Calculated properties

Within PBEsol, a neutral missing Al atom (V$_{\mathrm{Al}}$) in fluorite-type platinum dialuminide (Fm-3m) (supercell of 48 atoms) is found to have a DOS near E$_F$ (about ±0.4 eV) of 0.388 states/eV per atom.

The (11-20) surface of TaNbC2 (P-6m2) (7.6 Å film) was studied in PET-OMat-S (machine-learned potential), where its surface energy γ equals 2.3 J m-2.

The (110) surface of TiTaSi4 (F222) (8.3 Å film) was studied in PBEsol, where its surface energy γ equals 2.7 J m-2.

Within r2SCAN+D3(BJ)-ATM, a sheet of PtSeTe (P3m1) (1 layer) is found to have a ΔE$_f$ of -0.3 eV/atom.

Neutral antisite Si on the Pd sublattice (Si$_{\mathrm{Pd}}$) in PdRuSi$_4$ (R-3m) (supercell of 24 atoms) was studied in PBEsol, where its mean outward displacement of first-shell atoms from the defect site equals 0.050 Å and its max. displacement of host atoms equals 0.066 Å.

AgKLi$_2$F$_4$ (I-4) was studied in PBE, where its electron effective mass m* equals 0.67 m₀.

Within r²SCAN, Sn$_2$S$_3$Se (Cm) is found to have a calculated E$_{gap}$ of 1.3 eV.

When In (I4/mmm) is measured, the mean surface energy is 0.674 J/m² (high temperature, near melting point). the (001) bct indium surface (film thickness 8.6 Å) was studied in PBEsol, where its surface energy γ equals 0.6 J m-2.

Within PBEsol, the (11-20) Ga$_2$InAs$_2$Sb surface (P3m1) (film thickness 6.3 Å) is found to have a surface energy γ of 0.6 J m-2.

the (100) tetragonal diplatinum silicide surface (film thickness 9.8 Å) was studied in SevenNet-l3i5 (machine-learned potential) (remark: doubtful), where its surface energy γ equals 1.1 J m-2.

Within PET-OMat-S (machine-learned potential), Al$_4$Ga$_4$P$_3$N$_5$ (I-42m) is found to have an atomic volume of 14 Å^3/atom.

In experiments on Al0.5Ga0.5N (alloy, P63mc), the electronic permittivity is 4.4 (film, in the basal plane, infrared ellipsometry). GaAlN2 (R3m) was studied in r²SCAN, where its mean clamped-ion dielectric constant equals 4.810, its orientationally averaged refractive index in the long-wavelength limit equals 2.193 and its Δn (n$_e$ − n$_o$) equals -0.002.